Computed values

When a (100) slab of orthorhombic FeW2B2 (space group Immm) (11.1 Å film) is calculated with GGA-PBE (remark: doubtful), the work function is 4.64 eV.
We ran LDA on a (010) slab of orthorhombic WNbB2 (space group Amm2) (9.6 Å film) and found that its work function is 4.70 eV.
When a (010) slab of orthorhombic CoFeB2 (space group Pmc21) (7.8 Å film) is calculated with GGA-PBEsol, the work function is 4.77 eV.
In experiments on In (I4/mmm), the work function is 4.09 eV (polycrystal, photoelectric effect). We ran PBEsol+SOC on a (0001) slab of hexagonal In (indium) (space group P63/mmc) (13.6 Å film) and found that its work function is 3.97 eV.
When a (001) film of SrSi2 (strontium disilicide) (about 8 Å thick) is calculated with LDA, the work function is 3.81 eV.
We ran r2SCAN+rVV10 on a (110) slab of tetragonal Ti2HfN3 (space group I4/mmm) (8.7 Å film) and found that its work function is 2.42 eV.
We ran LDA on the (110) surface of TiNbGa2 (space group Pmmm) (4.5 Å film) and found that its work function is 5.10 eV.
We ran BLYP on a (010) slab of orthorhombic PdPtGe2 (space group Pmc21) (6.1 Å film) and found that its work function is 4.42 eV.
When the (100) surface of MnAs (space group Pnma) (10.8 Å film) is calculated with GGA-PBEsol, the work function is 4.85 eV.
When the (110) surface of NaLiO4 (space group P2/m) (5.1 Å film) is calculated with PBE+D3(BJ), the work function is 4.85 eV.
When the (11-20) surface of Ti2CN (space group R-3m) (4.5 Å film) is calculated with WC, the work function is 3.53 eV.
As measured, NaFeAs (P4/nmm) has a work function of 2.45 eV (on the (001) face, by laser photoemission, on a cleaved crystal). We ran GGA-PBEsol on a (100) slab of tetragonal NaFeAs (sodium iron arsenide) (space group P4/nmm) (7.9 Å film) (remark: doubtful) and found that its work function is 2.99 eV.
Experimentally, WSi2 (I4/mmm) has a work function of 4.7 eV (300 K). We ran HSE on a (0001) slab of hexagonal tungsten disilicide (space group P6222) (11.1 Å film) and found that its work function is 4.39 eV.
We ran GGA-PBE on a (010) slab of orthorhombic Al6Co (space group Immm) (3.8 Å film) and found that its work function is 4.20 eV.
When a (001) slab of orthorhombic NbTa2C3 (space group Immm) (9.5 Å film) is calculated with GGA-PBE, the work function is 4.01 eV.
When the (110) surface of B2 IrAl (space group Pm-3m) (4.2 Å film) is calculated with r²SCAN, the work function is 5.05 eV.
We ran HSEsol on a sheet of NbCrSeS3 (remark: doubtful: this k-mesh is coarse for a metal) and found that its work function is 5.91 eV.
When a (110) slab of tetragonal AlPt (space group P4/mmm) (6.8 Å film) is calculated with GGA-PBE, the work function is 4.70 eV.
When a (100) slab of tetragonal Cu2As (space group P4/nmm) (3.8 Å film) is calculated with GGA-PBEsol, the work function is 4.98 eV.
We ran PBE+D3(BJ) on a sheet of monoclinic ordered W0.5Mo0.5Te2 (space group Pm) (1 layer) and found that its work function is 4.42 eV.
When a (110) slab of orthorhombic VScSi4 (space group F222) (4.2 Å film) is calculated with GGA-PBE, the work function is 3.96 eV.
We ran GGA-PBE on a (010) slab of orthorhombic Sn8AuPd (space group C222) (5.8 Å film) and found that its work function is 4.02 eV.
We ran rev-vdW-DF2 on a (11-20) slab of rhombohedral NbScC2 (space group R-3m) (9.6 Å film) and found that its work function is 3.74 eV.
When vanadium incorporated on the Ta sublattice in a sheet of WTaSe4 (1 in 6) is calculated with GGA-PBE, the work function is 5.30 eV.